Computed values

## orthorhombic BiMg₂O₂(AsO₄) (space group Cmcm)
r2SCAN meta-GGA results
B: 86 GPa

## monoclinic Y₅Mo₂O₁₂ (space group C2)
r2SCAN+U results
B: 164 GPa

## tetragonal LaSbTe (space group P4/nmm)
r2SCAN+rVV10 results
remark: In frozen waves, with the same functional and other k-points, the mode nearest to the one at 112i cm⁻¹ lies at 67i, so that frequency is doubtful
B: 60 GPa

## tetragonal Pd₈Se (space group I4/mmm)
r2SCAN meta-GGA results
B: 169 GPa

## FeNb2O6 (space group Pbcn)
r2SCAN+U results
remark: In frozen waves, with the same functional and other k-points, the mode nearest to the one at 92i cm⁻¹ lies at 106i, so that frequency is doubtful
B: 157 GPa

## tetragonal tungsten(V) oxytrichloride (space group P4₂/mnm)
r2SCAN+U+rVV10 results
B: 16 GPa

## rock-salt LaN (space group Fm-3m)
r2SCAN meta-GGA results
B: 131 GPa
experiment: bulk modulus 135 GPa (rocksalt (B1), powder, 300 K, high-pressure XRD)

## magnetoplumbite-type strontium dodecaaluminate
r2SCAN meta-GGA results
B: 215 GPa

## Nb3Au (space group Pm-3n)
r2SCAN meta-GGA results
remark: In frozen waves, with the same functional and other k-points, the mode nearest to the one at 233 cm⁻¹ lies at 221, so that frequency is doubtful; In frozen waves, with the same functional and other k-points, the mode nearest to the one at 240 cm⁻¹ lies at 221, so that frequency is doubtful
B: 191 GPa

## orthorhombic barium metatitanate
r2SCAN meta-GGA results
B: 111 GPa
experiment: bulk modulus 116 GPa (orthorhombic perovskite, 225 K, high-pressure neutron powder diffraction)

## hexagonal holmium(III) hydride
r2SCAN meta-GGA results
remark: In frozen waves, with the same functional and other k-points, the mode nearest to the one at 294i cm⁻¹ lies at 255i, so that frequency is doubtful
B: 87 GPa
experiment: bulk modulus 87 GPa (compression in silicone oil)

## hexagonal YRh₅ (space group P6/mmm)
r2SCAN meta-GGA results
B: 197 GPa

## Mo2OF8 (space group C2/m)
r2SCAN+U+rVV10 results
B: 15 GPa

## cubic thorium diphosphate
r2SCAN meta-GGA results
B: 115 GPa